LaBN2 (space group No. 2) | GW (G0W0@r2SCAN) | calculated band-gap energy: 3.38 eV
MgZn7O8 (space group No. 156) | GW (G0W0@r2SCAN) | calculated band-gap energy: 3.51 eV
AgInGeSe4 (space group No. 82) | GW (G0W0@r2SCAN) | calculated band-gap energy: 2.09 eV [lab value: AgInGeSe4 (tetragonal): band gap 1.58 eV]
LaRh2O5 (space group No. 62) | HSE06 | calculated band-gap energy: 0.56 eV
InTa6Cl18 (space group No. 148) | r²SCAN | calculated band-gap energy: 0.28 eV
Zr5C4 (space group No. 166) | r²SCAN | calculated band-gap energy: 0.00 eV
karrooite (MgTi2O5) (space group Cmcm), on the r2SCAN structure | evGW0 | calculated band-gap energy: 5.20 eV [lab value: band gap 3.4 eV (pseudobrookite)]
Ca4TaN4 (space group No. 2) | r²SCAN | calculated band-gap energy: 0.58 eV
CaScRuO6 (space group P-31c) | HSE06 | calculated band-gap energy: 0.93 eV
SrCu2O2 (space group I41/amd), on the r2SCAN structure | G0W0@r2SCAN, plus r2SCAN's shift by spin-orbit coupling | calculated band-gap energy: 3.22 eV [lab value: band gap 3.34 eV (polycrystal, spectroscopic ellipsometry)]
ThSe2 (space group No. 62) | GW (G0W0@r2SCAN) | calculated band-gap energy: 1.41 eV
Sr2CoTaO6 (space group No. 225) | GW (G0W0@r2SCAN) | calculated band-gap energy: 2.89 eV